1. cubic Li₂AgSb (Fm-3m): PET-MAD-S 1.6 (machine-learned potential) volume 17.6 Å³/atom; vs measured: Li2AgSb (F-43m): volume 17.83 Å³/atom (diffraction)
2. rhombohedral ordered In₂Si₀.₅Ge₁.₅O₇ (R-3m), -3% uniaxial deformation along [1-100]: DFT-PBE volume 10.6 Å³/atom
3. orthorhombic LaTaO₄ (Cmmm): SevenNet-l3i5 (machine-learned potential) volume 15.1 Å³/atom; vs measured: LaTaO4 (Cmc21): volume 13.72 Å³/atom (diffraction)
4. orthorhombic Sr₂SnTiO₆ (Pmm2): DFT-PBEsol volume 12.6 Å³/atom